- Heusler Co2GeTi (110) surface, film 4.1 angstroms in thickness: GGA-PBEsol net magnetization 0.00 μB per atom
- tetragonal GaIn4Ti5 (110) surface [P4/mmm], film 8.3 angstroms in thickness: HSE06 (remark: doubtful: it includes the strain energy of another functional's geometry) E_surf 1.50 J m-2
- trigonal F6MgZn2 (10-10) surface [P-31m], film 4.4 angstroms in thickness: HSE06 E_surf 0.71 J m-2
- tetragonal Pt5Rh4Zn (110) surface [P4/mmm], film 3.9 angstroms in thickness: GGA-PBEsol density of electronic states g(E) within roughly 0.2 eV on either side of the Fermi level 1.759 states/eV per atom
- tetragonal Ge2Ru3Ta (110) surface [P4/mmm], film 8.5 angstroms in thickness: HSE12 (remark: doubtful: it includes the strain energy of another functional's geometry) E_surf 1.67 J m-2
- trigonal Au3CuPd2Sn6 (10-10) surface [P-3m1], film 3.6 angstroms in thickness: r²SCAN density of electronic states g(E) within roughly 0.2 eV on either side of the Fermi level 0.594 states/eV per atom
- FePt3Ni2 [Cmmm], neutral Ni-on-Pt antisite (next to 2 Fe, 6 Ni and 4 Pt), 36-atom cell, from the pure elements: r²SCAN defect formation energy 0.38 eV
- Nb3WCN3 [P3m1]: LDA density of electronic states g(E) within roughly 0.4 eV on either side of the Fermi level 0.186 states/eV per atom
- tetragonal F8Li2U [I4/mmm]: HSE06 calculated bandgap energy 4.74 eV
- tetragonal AuCu5Ga2 [I4/mmm], neutral Au_Cu (next to 2 Au, 6 Cu and 4 Ga), 32-atom host supercell: r²SCAN density of electronic states g(E) within roughly 0.4 eV on either side of the Fermi level 0.285 states/eV per atom
- orthorhombic zirconium(IV) oxide (ZrO2) [Pca2_1]: SevenNet-0 (machine-learned potential) mean atomic volume 11.8 Å³/atom; vs measured: volume 11.28 Å³/atom (diffraction)
- AgNbRb2S4, film with its surfaces parallel to the (010) planes, thickness ~14 Å, O replacing the outermost S atoms: HSE06 calculated bandgap energy 3.10 eV
- rhombohedral Li2Na2P2Sr (11-20) surface [R-3m], film 6.6 angstroms in thickness: r²SCAN+D3(BJ)-ATM CBM depth below vacuum 2.53 eV
- rhombohedral C4MoTiZr2 [R3m], neutral C_i, 32-atom host supercell: r²SCAN maximum change in position of a host atom 0.575 angstrom
- Sr2Ir2Si [C2/c]: r²SCAN density of electronic states g(E) within roughly 0.2 eV on either side of the Fermi level 0.325 states/eV per atom
- orthorhombic Co5Ni6Pd [Cmmm]: r²SCAN net magnetization 1.19 μB per atom